DFT results

1. GdAlO3 perovskite in Pnma: LDA lattice constant a 5.250 Å, lattice constant b 7.352 Å, lattice constant c 5.181 Å; vs experiment: a = 5.305, b = 7.449, c = 5.254 Å (295 K, diffraction, on the paper's own axes)
2. tetragonal copper indium telluride in #122: revPBE+D3 elastic constant C33 65.9 GPa, elastic constant C44 27.0 GPa, elastic constant C66 27.6 GPa
3. millerite (NiS) in R3m: AM05 lattice constant a 9.409 Å, lattice constant c 3.092 Å; vs experiment: a = 9.61, c = 3.14 Å (millerite)
4. L12 TmPt₃: RPBE lattice constant a 4.119 Å; vs experiment: a = 4.042 Å (ordered Cu3Au type)